## BaZnBi2 in I4/mmm
r²SCAN+rVV10, from the optical spectrum results
plasma energy of the free electrons: 3.68 eV

## Sc3Se2S2 in C2/m, (201) surface
r²SCAN+rVV10 results
work function: 4.03 eV

## Hf2MoAl3(21-30) in P63/mmc
r2SCAN results
work function: 4.03 eV

## Zn2TeSe in R3m, start: r²SCAN
G0W0 from r²SCAN results
least direct gap by G0W0 from r2SCAN: 1.80 eV
excess of the least direct gap over the band gap by G0W0 from r2SCAN: 0.00 eV
expt.: ZnSe0.5Te0.5 (alloy, F-43m): band gap 2.3 eV

## KSbO3 in R-3
rev-vdW-DF2 results
volume: 15.6 Å³/atom
expt.: volume 15.11 Å³/atom (diffraction)

## TiMo(PO4)3 in Cc
r2SCAN results
formation energy: -2.48 eV/atom

## zinc-blende InP in F-43m
HSE06 results
volume: 25.7 Å³/atom
expt.: volume 25.27 Å³/atom (diffraction)

## FeIr7 in Fm-3m, wavelength: 633, thickness: 10
r2SCAN results
least plasma energy over polarisations: 6.39 eV
ratio of the second-greatest to the greatest of the three principal plasma energies: 1
reflectance at 633 nm: 76 %
plasmonic quality −ε1/ε2 at 633 nm: 0.66
lightness L*: 89
redness a*: 0.00

## Rb2HgAsBr6(1 1 1) in Fm-3m
r²SCAN+rVV10 results
surface energy: 0.08 J/m2

## ZrTi7N8 in Fm-3m
r2SCAN results
least plasma energy over polarisations: 7.22 eV
ratio of the second-greatest to the greatest of the three principal plasma energies: 1
share of sunlight that a flat surface absorbs: 23 %
transmittance of daylight through a film 10 nm thick: 72 %
plasmonic quality −ε1/ε2 at 633 nm: 4.06
reflectance at 633 nm: 87 %

## Ni7PtSi8 in P-1
r2SCAN results
formation energy: -0.50 eV/atom

## ErCuO2 in R-3m
HSE06 results
volume: 14.9 Å³/atom